Task: estimate the r2SCAN meta-GGA result for BaTa₂As₂O₁₁ [#166] ((112̄0)-plane biaxial strain: +2.4%) (remark: without LO-TO splitting).
Answer: highest-frequency Γ mode without LO–TO splitting 1048 1/cm

Task: estimate the r2SCAN meta-GGA result for VNb₂C₂ [#71].
Answer: formation enthalpy -0.61 eV atom⁻¹

Task: estimate the r2SCAN meta-GGA result for SrLuAgSe₃ [#63].
Answer: volumetric mass density 6.698 g/cm^3, mean distance to the closest neighbouring atom 2.725 Å, cell length a 4.141 Å, cell parameter along the b axis 13.76 Å, c lattice constant 10.57 Å and mean distance between the lutetium site and the 6 closest atoms 2.879 Å

Task: estimate the GGA-PBEsol result for cubic sodium antimonide ((001)-plane biaxial strain: +1.5%).
Answer: calculated bandgap energy 0.45 eV
Experiment gives unstrained Na3Sb (α, P63/mmc) a band gap of 1.1 eV.

Task: estimate the PET-MAD-S 1.6 (machine-learned potential) result for CdHg₄Te₅ [#119].
Answer: lowest Γ-point phonon frequency excluding acoustic modes (imaginary reported as negative) 16.70 1/cm, mean κ_lat (T = 300 K) 1.149 W/mK, lattice contribution to the thermal conductivity normal to the c axis at room temperature 1.207 W/mK and lattice thermal conductivity (κxx + κyy + κzz)/3 at room temperature with one isotope per element 1.152 W/mK

Task: estimate the GGA-PBEsol result for CdVO₃ [#63].
Answer: net magnetization 0.20 μB/atom
Experimentally, CdVO3 (Pnma) has a net moment of 0.2 μB/atom (roughly, at 2 K, by SQUID magnetometry, on a polycrystal).

Q: What does MS2 give for V₂AuCu [#99]?
A: The calculated bandgap energy is 0.00 eV.

Task: estimate the r2SCAN meta-GGA result for HfC₂ [#191] (at the lattice parameters of HfB₂).
Answer: mean distance to the closest neighbouring atom 2.044 Å and mean distance between the carbon site and the 3 closest atoms 1.811 Å

Task: estimate the HISS result for Al₄PN₃ [#221].
Answer: electron effective mass 0.28 m₀

Q: What does r²SCAN+D3(BJ) give for ZrSn₂Se₆ [#12]?
A: The lowest Γ-point phonon frequency excluding acoustic modes (imaginary reported as negative) is 24.61 1/cm.

Q: What does GGA-PBEsol give for CaAuAs [#63]?
A: The average volume per atom is 21.8 A^3/atom.

Task: estimate the MACE-MPA-0 (machine-learned potential) result for Al₃B₂P₃As₂ [#160] ((0001)-plane biaxial strain: +0.75%) (remark: without LO-TO splitting).
Answer: highest-frequency Γ mode without LO–TO splitting 558 1/cm